Q: What does r2SCAN+rVV10 give for CuI (P4/nmm)?
A: The computed band-gap energy is 2.01 eV.
In the lab, CuI (F-43m) shows a band gap of 3.0 eV (approximate).

Q: What does DFT-HSE06 give for Bi2InSe4I (R3m)?
A: The computed band-gap energy is 1.37 eV.

Task: estimate the DFT-r2SCAN result for V2HgTeO8 (P-4).
Answer: ρ_calc 4.21 g/cm³, signed distance to the hull of all other phases (positive above) 62 meV atom⁻¹ and cohesive energy per atom 4.64 eV atom⁻¹

Task: estimate the DFT-PBEsol result for Ti3LiN4 (Cmmm).
Answer: thermal pressure coefficient at 300 K (PBEsol) 6.66 MPa/K

Task: estimate the DFT-HSE06 result for BeLi2H4 (Pc).
Answer: computed minimum direct band gap 5.54 eV

Task: estimate the r2SCAN+rVV10 result for AgCuNa4Sb2 (Amm2).
Answer: CBM effective mass 0.36 m0

Task: estimate the DFT-r2SCAN result for Bi5Ti3K (P6/mmm).
Answer: magnetic moment per atom 0.00 μB per atom

Q: What does DFT-PBEsol give for AgNa5Te3 (Imm2)?
A: The cell volume per atom is 29.7 Å³/atom.

Task: estimate the DFT-HSE06 result for LiBeP (P-6m2).
Answer: cell volume per atom 14.8 Å³/atom
Experimentally, LiBeP (P4/nmm) has a volume of 13.15 Å³/atom (diffraction).

Task: estimate the phonons alone in r2SCAN, at 300 K result for CuYP2 (P21/m).
Answer: electron mean free path λ at 300 K (r2SCAN) 15.9 nm

Task: estimate the DFT-r2SCAN result for Zn4KSb3O12 (R3).
Answer: static εr 9.7

Q: What does DFT-r2SCAN give for Na3Sm2Tl4 (I4/mmm) (remark: 4f moments left out; the magnetic order is undecided)?
A: The site magnetic moment (max.) is 0.16 Bohr magnetons, the saturation magnetic polarisation Js is 0.03 T, the magnitude of the spin polarisation P at the Fermi energy is 12 % and the ferromagnetic stabilization energy relative to the lowest competing magnetic order is 7 meV per magnetic atom.

Task: estimate the DFT-r2SCAN result for LaPd (Cmcm).
Answer: ρ_calc 7.95 g/cm³, signed distance to the hull of all other phases (positive above) -59 meV atom⁻¹, cohesive energy per atom 4.86 eV atom⁻¹ and density of states at the Fermi level 0.71 per eV per atom

Task: estimate the r2SCAN+rVV10 result for BiSe2 (C2/m).
Answer: cell volume per atom 27.9 Å³/atom

Task: estimate the DFT-r2SCAN result for LiKS (P4/nmm).
Answer: cell volume per atom 21.5 Å³/atom

Task: estimate the linear response in PBEsol result for BeLiGe (F-43m).
Answer: dimensionless e-ph coupling constant 0.56